DFT results

| compound | symmetry | system | measured | theory | remark | result |
|---|---|---|---|---|---|---|
| MgCaRb2As2 | P-4m2, No. 115 | - | - | DFT-r2SCAN | - | mean electron effective mass 0.19 electron masses |
| CeRuFe | Imma | - | - | DFT (LDA) | - | net magnetic moment 0.50 μB per atom |
| Cu3NbSe4 (copper niobium selenide) | I-42m, No. 121 | - | Cu3NbSe4 (P-43m): band gap = 2.14 eV (powder, optical absorption) | AK13 | - | calculated band gap 0.25 eV |
| Pd5Pt2 | C2/m, No. 12 | +2% (001) biaxial strain | - | SevenNet-l3i5 (machine-learned potential) | - | volume 15.7 Å³ per atom |
| ZrBi2Cu2O4Se2 | I4/mmm, No. 139 | - | - | r2SCAN+D3(BJ) | - | volume 15.2 Å³ per atom |
| PdPtSi | Amm2, No. 38 | uniaxial strain ε = +1.5% along [100] | - | DFT-PBEsol | - | volume 14.2 Å³ per atom |
| CdAg2GeS3Se | Cm, No. 8 | - | - | PBEsol+D3(BJ) | doubtful: it includes the strain energy of another functional's geometry | formation energy -0.29 eV per atom |
| CaLaSe2 | P4/mmm | - | - | DFT-HSE06 | - | formation energy -2.16 eV per atom |